| Compound | Symmetry | System | Functional | Remark | Result | experiment |
|---|---|---|---|---|---|---|
| wurtzite-derived Zn₃MoN₄ | - | (120) face | r²SCAN | - | surface formation energy 1.06 J m⁻² | - |
| orthorhombic AgInGa₂As₂S₂ | Pmm2, orthorhombic | - | HSE06 | - | calculated energy band gap 0.93 eV | - |
| orthorhombic HgNb₂O₆ | Pbcn, orthorhombic | - | r²SCAN | - | calculated energy band gap 2.96 eV | - |
| monazite-type calcium sulfate | - | - | r²SCAN | - | calculated minimum direct band gap 7.20 eV | - |
| monoclinic Ca₂Ge₃O₈ | C2/m, monoclinic | - | r²SCAN | - | cell volume per atom 11.6 Å^3/atom | - |
| rhombohedral SbPo₂Te₂ | R-3m, rhombohedral | - | PBEsol | - | 300 K resistivity of 8-nm-wide square nanowires calculated with spin-orbit interaction 49.4 μΩ·cm | - |
| hexagonal ZnIn2S4 | P-3m1 | - | r2SCAN+rVV10 | - | heat of formation -0.76 eV/atom | - |
| hexagonal Ti₄SiN₃ | P6₃/mmc, hexagonal | - | r²SCAN | - | phonon-limited resistivity at 300 K along the most conductive direction (r2SCAN, with any spin-orbit correction) 35.71 μΩ·cm | - |
| trigonal CsCu₃O₂ | P-3m1, trigonal | - | r2SCAN+U | - | cell volume per atom 20.9 Å^3/atom | volume = 21.65 Å³/atom (diffraction) |
| orthorhombic BaCdSiS₄ | Ama2, orthorhombic | - | r2SCAN+rVV10, for one domain at 0 K | - | absolute c-axis piezoelectric strain coefficient d33 3.3 pC/N | - |
| tetragonal Co₇Ni₈Ga | P4/mmm, tetragonal | - | r²SCAN | - | total magnetic moment per atom 1.11 Bohr magnetons per atom | - |
| Mo2MnFeB3 | Cmcm | double counting: fixed, bands: r2scan, kelvin: 600 | r2SCAN+DMFT at 600 K with a fixed double counting, paramagnetic, with an assumed rate for phonons | with mostly assumed scattering | DMFT resistivity at 600 K 63 μΩ·cm | - |
| orthorhombic Zn₂In₃VO₉ | Cmcm, orthorhombic | - | HSE06 | - | HSE06 Raman shift of the most intense line 842 cm⁻¹; absolute Raman efficiency of the dominant line above 50 cm⁻¹ at the HSE06 level 422.9 10⁻⁹ per cm and steradian; HSE06-calculated total Raman efficiency S_tot for shifts above 50 cm⁻¹ without LO lines 839.9 10⁻⁹ per cm and steradian; strongest-peak-to-total Raman area ratio A_peak/A_total (HSE06) 50 %; maximum phonon frequency ω_max at Γ (HSE06, no NAC) 842 cm⁻¹ | - |
| monoclinic MgAs₂Se₄ | C2/m, monoclinic | - | HSE06 | - | calculated energy band gap 1.22 eV | - |
| triclinic KPOF₅ | P-1, triclinic | - | r2SCAN+rVV10 | - | heat of formation -2.71 eV/atom | - |
| GdMnNi2Cu2 | Imm2 | (100) surface | r²SCAN | - | work function 3.63 eV | - |